Calculated properties

HSE06+D3(BJ) predicts that VS3 (No. 2) (shear strain of +1.5% between the [100] and [010] directions) has a magnetic moment per atom of 0.00 μB per atom.

EAM (force field) gives FePdNi (No. 107) (remark: without LO-TO splitting) a highest optical phonon frequency at Γ of 251 cm⁻¹.

MACE-MPA-0 (machine-learned potential) gives Zr3NbAl2C2 (No. 156) a bulk modulus of 137 GPa.

r²SCAN predicts that Mg3Zn2S2Te3 (No. 44) has a bulk modulus of 50 GPa.

PET-OMat-S (machine-learned potential) gives tungsten (No. 227) (biaxially strained by +2.25% in the (001) plane) an energy relative to the unstrained structure of 12.72 meV atom⁻¹ and a mean in-plane stress σ∥ (positive = tensile) of 5.418 GPa.

PET-OMat-S (machine-learned potential) gives AuNa2AsS4 (No. 31) an E_form of -0.50 eV/atom.

optB88-vdW predicts that MgTaCo4Ga2 (No. 123) has a magnetic moment per atom of 0.14 μB per atom.

r²SCAN predicts that Pd3Pt2Ni3 (R3m) (no spin) has a cell volume per atom of 13.5 Å3/atom.

rSCAN gives Ru2RhNi2Ga5 (No. 166) (-0.5% uniaxial deformation along [0001]) a DOS within ~0.2 eV of EF of 0.387 states/eV per atom.

r²SCAN gives Sr2BaPBi (No. 123) a cell volume per atom of 40.7 Å3/atom.

PBEsol+DMFT gives LiCoN (No. 31) (biaxially strained by +1.5% in the (010) plane) a largest long-lived d-shell local moment in the paramagnetic state of 0.277 μ_B, a maximum equal-time d-shell moment of 1.581 μ_B and a m*/m_band of 1.474.

r2SCAN+rVV10 gives Sr2TaNbN2O4 (No. 103) (P = 7.5 GPa) a directional harmonic mean hole mass ⟨1/mh*⟩⁻¹ of 0.493 m0.

MS0 predicts that Cs2NiBrCl5 (No. 107) (+2.4% biaxial strain in (001), no Poisson relaxation) (remark: doubtful) has a directional harmonic mean hole mass ⟨1/mh*⟩⁻¹ of 2.341 m0.

PET-OMat-S+D3(BJ) (machine-learned potential) gives C10H6Se2 (No. 2) a cell volume per atom of 11.8 Å3/atom. When it is measured, the volume is 12.25 Å³/atom (298 K, diffraction).

LDA gives AgC2N3 (Cmcm) an E_form of 0.34 eV/atom.

PBEsol predicts that Ca2W2N5 (No. 12) (lattice fixed to that of Sr2W2N5) has a theoretical band gap Eg of 0.00 eV.